When ZnO (P63mc) is measured, the volume is 11.80 Å³/atom (diffraction). We ran PBE on zinc-blende ZnO and found that its atomic volume is 12.4 Å³ per atom.

When Cd₃MgO₆Zn₂ (P31m) (uniaxially strained by -1% along [112̄0]) is calculated with MACE-MPA-0 (machine-learned potential), the atomic volume is 14.5 Å³ per atom.

We ran vdW-DF-C09 on Ag₂InMg (Fm3̄m) and found that its atomic volume is 18.6 Å³ per atom.

When HfMoO₅ (I4mm) is calculated with PBE, the atomic volume is 19.2 Å³ per atom.

We ran PBEsol on AlInSe₃ (P6₃/mmc) and found that its atomic volume is 24.5 Å³ per atom.

We ran PBEsol on Rb2ZnSeSO6 (R-3m) and found that its atomic volume is 15.2 Å³ per atom.

When SnSiO4 (Fmmm) (at 6 GPa) is calculated with rigid-ion Morse (force field), the atomic volume is 21.9 Å³ per atom.

When BaO₆PbSrZr (Pmm2) is calculated with SevenNet-0 (machine-learned potential), the atomic volume is 15.7 Å³ per atom.

We ran PBE on TaVN2 (Imm2) (-1.5% uniaxial strain along [010]) and found that its atomic volume is 9.8 Å³ per atom.

When Co₇Ge₆Ti₄ (Im3̄m) (uniaxially strained by +2% along [111]) is calculated with PET-MAD-S 1.6 (machine-learned potential), the atomic volume is 13.0 Å³ per atom.

We ran SevenNet-l3i5 (machine-learned potential) on lithium metathioborate (LiBS₂) (R3m) (at a pressure of 6 GPa) and found that its atomic volume is 13.6 Å³ per atom.

When GaZnAlO4 (R3m) is calculated with PET-MAD-S 1.6 (machine-learned potential), the atomic volume is 10.3 Å³ per atom.

Experiment gives unstrained BaTiO3 (Pm-3m) a volume of 12.87 Å³/atom (diffraction). When cubic BTO (Pm3̄m) ((001) in-plane biaxial strain of +1.6%) is calculated with LDA, the atomic volume is 12.5 Å³ per atom.

When HfWO5 (Pm) is calculated with PBEsol, the atomic volume is 13.6 Å³ per atom.

We ran PET-OMAD-S+D3(BJ) (machine-learned potential) on ordered In₀.₂₅Ga₀.₂₅Al₀.₅Sb (P1) (P1 ordering, 54% unlike pairs) and found that its atomic volume is 29.2 Å³ per atom.

When ordered Ta₀.₂Nb₀.₈N (P6̄m2) (uniaxially strained by +1% along [112̄0]) is calculated with PBEsol, the atomic volume is 10.7 Å³ per atom.